Computed values

With PBEsol, we obtain for substitutional Mg on the Zn site in chalcopyrite zinc silicon diarsenide (I-42d) (1 in every 10 substituted) a substitution energy of -0.33 eV. With r2SCAN, we obtain for Ti5GeSi2 (Fmmm) a density of states within about 0.4 eV of the Fermi level of 0.968 states/eV per atom. With TASK, we obtain for a free-standing 2D crystal of Bi2SSeI2 (Pm) (2-layer slab) (remark: doubtful) an ionization energy of 6.30 eV. With mBEEF, we obtain for the (10-11) face of La-Pd-Sn compound La2Pd6Sn (P-3m1) (film thickness 11.6 Å) (remark: doubtful: it includes the strain energy of another functional's geometry) a surface energy of 1.04 J/m2. Calculations on V2AgGa (P21/m) with MACE-MPA-0 (machine-learned potential) yield a volume of 15.0 Å³/atom. With MACE-MPA-0 (machine-learned potential), we obtain for the (110) face of Ti-W-Co compound Ti4WCo3 (P4/mmm) (film thickness 6.4 Å) a surface energy of 2.10 J/m2. Calculations on a (0001) thin film of titanium digermanide (thickness ~11 Å, V replacing the outermost Ti atoms) with PBEsol yield a work function of 4.38 eV. Calculations on calcium molybdenum oxide (C2/m) with HSE06 yield a computed widest gap near the Fermi level of 5.669 eV and a computed gap between filled and empty levels of 5.669 eV. In experiments on CaMoO4 (I41/a), the band gap is 4.76 eV (single crystal, optical absorption edge).